DFT results

2H-silicon carbide (P63mc), +1% biaxial strain in the (0001) plane, other dimensions held
functional: GW (G₀W₀@LDA)
computed band gap Eg: 3.30 eV
measured: unstrained SiC (P63mc): band gap 3.33 eV (optical)

PtAu (R-3m)
functional: PET-MAD-S 1.6 (machine-learned potential)
atomic volume: 16.3 Å^3/atom

rhombohedral ordered Cd0.6Zn0.4O (R-3m)
functional: PW91
remark: doubtful
mean density of states in a window of roughly ±0.2 eV centred on EF: 0.021 states/eV per atom

orthorhombic Ge2N2O (Cmc21), +3% uniaxial strain along [010]
functional: PBEsol
length of lattice vector a: 9.307 angstrom
b-axis length: 5.969 angstrom
lattice constant c: 5.134 angstrom
ρ_calc: 4.408 g/cm³
distance from nitrogen to the furthest atom in its first coordination sphere: 1.856 angstrom
mean lateral strain ε_lat: -0.448 %
measured: Ge2N2O (Cmc21): a = 9.312, b = 5.755, c = 5.105 Å (time-of-flight neutron diffraction, on the paper's own axes)

monoclinic IrNiGeSi (Pm), -2.25% biaxial strain in the (001) plane
functional: PBE
atomic volume: 14.0 Å^3/atom

ZnSc2S4 (Fd-3m)
functional: PBEsol
atomic volume: 20.1 Å^3/atom

scacchite (manganese(II) chloride) (R-3m)
functional: PBE+D2
remark: not the ground state
formation energy from the elements: -1.15 eV per atom
measured: formation enthalpy -481.4 kJ/mol (298 K, quoted from the National Bureau of Standards tables)

tetragonal Na2Zn2CSe (P4mm)
functional: WC
electron effective mass m*: 0.12 m_e

monoclinic CsNiSi3O8 (C2)
functional: PBE+U
magnetic moment: 0.00 μB/atom

orthorhombic InBAsP (Pmn21)
functional: PET-OMat-S (machine-learned potential)
formation energy from the elements: 0.01 eV per atom

Sc6BSnSi (P-6)
functional: PET-OMat-S (machine-learned potential)
Voigt–Reuss–Hill shear modulus: 43.49 GPa
Young's modulus (Voigt–Reuss–Hill average): 110.0 GPa
elastic stiffness constant C11: 124.3 GPa
elastic stiffness constant C12: 46.08 GPa
elastic stiffness constant C13: 59.92 GPa
elastic stiffness constant C33: 122.5 GPa

Fe2CoNi (Pmma)
functional: PBEsol
atomic volume: 10.7 Å^3/atom